Simulation summary

LiSmS2 (R-3m)
functional: PBEsol
volume per atom: 20.4 Å³/atom

RbAu3S2 (P-3m1)
functional: SevenNet-0 (machine-learned potential)
volume per atom: 30.9 Å³/atom

Fe2GaGe (Fm-3m)
functional: r²SCAN
volume per atom: 11.5 Å³/atom

Mg3ZnS3Se (P3m1)
functional: MACE-MPA-0 (machine-learned potential)
volume per atom: 23.4 Å³/atom

Mg2Cd2HgTe5 (Imm2)
functional: r2SCAN+SOC
volume per atom: 34.6 Å³/atom

BaCuGe3 (I4mm)
functional: r²SCAN
volume per atom: 21.2 Å³/atom

Rb2KAu3As2 (R-3m), at 2 GPa
functional: r2SCAN-L
volume per atom: 27.9 Å³/atom

TaZrS3Te (P3m1)
functional: r2SCAN+D3(BJ)
volume per atom: 22.7 Å³/atom

CuSnF6 (P-1)
functional: HSE06
volume per atom: 14.4 Å³/atom
experimental value: volume = 13.44 Å³/atom (diffraction)

MnHfH6 (R-3m)
functional: PBEsol
volume per atom: 6.3 Å³/atom

Na2CuSnCl6 (R3)
functional: PET-MAD-S 1.6 (machine-learned potential)
volume per atom: 23.9 Å³/atom

CaYIrRh3 (R3m)
functional: PET-OMAD-S (machine-learned potential)
volume per atom: 17.2 Å³/atom

Pt2Si (Fm-3m)
functional: r2SCAN+rVV10
volume per atom: 15.3 Å³/atom
experimental value: Pt2Si (I4/mmm): volume = 15.49 Å³/atom (diffraction)

RbCrS2 (R3m)
functional: PBEsol
volume per atom: 20.8 Å³/atom

NaLuRuH6 (F-43m)
functional: TM
volume per atom: 8.8 Å³/atom

NaLi2Se8S (Imm2)
functional: r2SCAN+D3(BJ)-ATM
volume per atom: 23.4 Å³/atom

MgO2 (Immm)
functional: HSE06
volume per atom: 9.5 Å³/atom

A15 V3Au (Pm-3n)
functional: MACE-MPA-0 (machine-learned potential)
volume per atom: 14.6 Å³/atom
experimental value: V3Au (Pm-3m): volume = 15.57 Å³/atom (diffraction)

Mo3WS4Se4 (P1)
functional: PET-MAD-S 1.6+D3(BJ) (machine-learned potential)
volume per atom: 19.3 Å³/atom

RuCu2 (I4/mmm)
functional: r²SCAN
volume per atom: 12.3 Å³/atom

Ag4SrSb2 (R-3m)
functional: PBEsol
volume per atom: 22.5 Å³/atom
experimental value: volume = 23.19 Å³/atom (295 K, diffraction)

VW2NbC4 (Cmmm)
functional: PBEsol
volume per atom: 10.1 Å³/atom

CaYC4 (Cmmm), +2% uniaxial strain along [001]
functional: PBEsol
volume per atom: 14.3 Å³/atom

Ti2CuPtGa2 (P-6m2)
functional: PBEsol
volume per atom: 14.5 Å³/atom

Na2CaGeCl6 (R3), -0.75% biaxial strain in the (0001) plane
functional: vdW-DF-C09
volume per atom: 24.8 Å³/atom

BeCu2GeSeS3 (Cm)
functional: HSE06
volume per atom: 18.1 Å³/atom

gold(II) fluoride (AuF2) (Cmce), +1% uniaxial strain along [001]
functional: rVV10
volume per atom: 15.8 Å³/atom

MoAl (Pmma)
functional: rVV10
volume per atom: 15.6 Å³/atom

SbI3Br2Cl6 (P-1), at 6 GPa
functional: rVV10
volume per atom: 25.5 Å³/atom

Ti3Ta6MoW2 (Immm)
functional: PET-OMAD-S (machine-learned potential)
volume per atom: 16.8 Å³/atom

Ag3SbTe4 (C2/m)
functional: HSE12
volume per atom: 26.8 Å³/atom

Ba2ZnWO6 (Fm-3m), +1.2% biaxial strain in the (110) plane
functional: HSE06
volume per atom: 13.6 Å³/atom
experimental value: unstrained Ba2ZnWO6 (Fm-3m): volume = 13.37 Å³/atom (diffraction)